Benchmark for Ba7Ru4O15Cl2 (R-3m)

### Volume
| source | value | notes |
|---|---|---|
| DFT (r2SCAN) | 18.04 Å³/atom | calculated |
| measured | 17.79 Å³/atom | diffraction |